DFT results

crystal; symmetry; case; functional; remark; result; observed
monoclinic PdPtCu2O4; No. 10; -3% uniaxial strain along [001], other dimensions held; r2SCAN+rVV10; -; density of electronic states g(E) within roughly 0.2 eV on either side of the Fermi level 0.689 states/eV per atom; -
monoclinic ordered In0.375Ga0.5Al0.125As; No. 6; -; evGW0@r2SCAN; -; "theoretical E_g (direct) 0.818 eV; median optical transition energy E_med 4.575 eV"; -
Cu2HgGeSe2Te2; Amm2; -; PBEsol; -; energy relative to the ordered Fmm2 structure 0.977 meV per atom; -
tetragonal ordered Pt2AgIn0.5Ga0.5; No. 123; -; r2SCAN; -; "a-axis lattice constant 2.944 Å; c lattice constant 29.80 Å; volumetric mass density 15.18 g cm⁻³; mean distance to the closest neighbouring atom 2.748 Å; distance from silver to the closest atom in its first coordination shell 2.873 Å; distance from Ag to its farthest first-shell neighbor 2.944 Å"; -
orthorhombic SO2Cl2; No. 43; at 4 GPa; LDA; -; theoretical energy gap 4.06 eV; -
trigonal Zr7W6O30; No. 143; -; r2SCAN; without LO-TO splitting; top zone-centre optical mode 969 1/cm; -
tetragonal Hf3FeRh2; No. 123; -1.2% biaxial strain in the (001) plane; MS-B86bl; -; "density of electronic states g(E) within roughly 0.2 eV on either side of the Fermi level 0.729 states/eV per atom; spin polarisation of the electronic states near the Fermi level 18.16 %; maximum spin magnetic moment on a single atom 1.324 μ_B"; -
monoclinic C4H21NO6; No. 11; at 1 GPa; DD-r2SCANH; -; theoretical E_g (direct) 8.929 eV; -
rhombohedral Rh2Pd3; No. 166; at 8 GPa; r2SCAN; -; volume 14.0 Å³/atom; -
orthorhombic TaPd3; No. 59; -; LDA; -; density of electronic states g(E) within roughly 0.2 eV on either side of the Fermi level 0.526 states/eV per atom; -
tetragonal Cd3Be2S3Te2; No. 119; -; PET-OMAD-S (machine-learned potential); -; volume 23.5 Å³/atom; -
tetragonal ordered MgSn0.5Si0.5N2; No. 82; -1% uniaxial strain along [001]; HSE06@PBE; -; theoretical energy gap 3.39 eV; -
monoclinic Rb3SiTe3; No. 12; -; sX-LDA; -; theoretical energy gap 2.06 eV; -
cubic TiPdCuIn; No. 216; -; PET-OMat-S (machine-learned potential); -; ΔE_f -0.36 eV/atom; -
rhombohedral NaUO4; No. 166; +3.6% biaxial strain in the (0001) plane, other dimensions held; r2SCAN; -; "density of electronic states g(E) within roughly 0.2 eV on either side of the Fermi level 0.396 states/eV per atom; strain energy 31.11 meV per atom; mean in-plane stress σ_∥ (positive = tensile) 9.367 GPa"; -
hexagonal GaP; -; at 4 GPa; PBEsol; -; volume 19.2 Å³/atom; GaP (F-43m) at ambient pressure: volume 20.24 Å³/atom (diffraction)
In3ScO6; R-3; -; PBEsol; -; "lowest zone-center optical phonon frequency (negative if imaginary) 89.75 1/cm; ⟨ε_∞⟩ 4.796; directionally averaged long-wavelength refractive index 2.190; optical anisotropy Δn (n_e − n_o) -0.036"; -
orthorhombic CaPdPb4; No. 63; -; BEEF-vdW; -; density of electronic states g(E) within roughly 0.4 eV on either side of the Fermi level 0.499 states/eV per atom; -
hexagonal Na2AgCuTe2; No. 187; -; r2SCAN; -; m_h* (harmonic average over directions) 0.175 mₑ; -
orthorhombic PbCO3; No. 59; -; HSE06; -; "volumetric mass density 6.804 g cm⁻³; mean distance to the closest neighbouring atom 1.531 Å; a-axis lattice constant 5.317 Å; cell length b 5.262 Å; c lattice constant 4.661 Å; average Pb-site bond length (16 nearest neighbors) 2.953 Å"; PbCO3 (cerussite, Pnma): density 6.6 g/cm³ (298 K)
trigonal CaScCu2Ge2; No. 164; -; AM05; -; density of electronic states g(E) within roughly 0.2 eV on either side of the Fermi level 0.424 states/eV per atom; -
Na2LaYTe4; P2/m; -; TPSSh; -; theoretical energy gap 1.89 eV; -
tetragonal Cs2CuBrCl6; No. 139; +1.5% shear strain between [001] and [100]; CAM-B3LYP; -; theoretical E_g (direct) 4.185 eV; -
Ba3SiO5; I4/mcm; -; RS-DDH; -; theoretical E_g (direct) 5.888 eV; -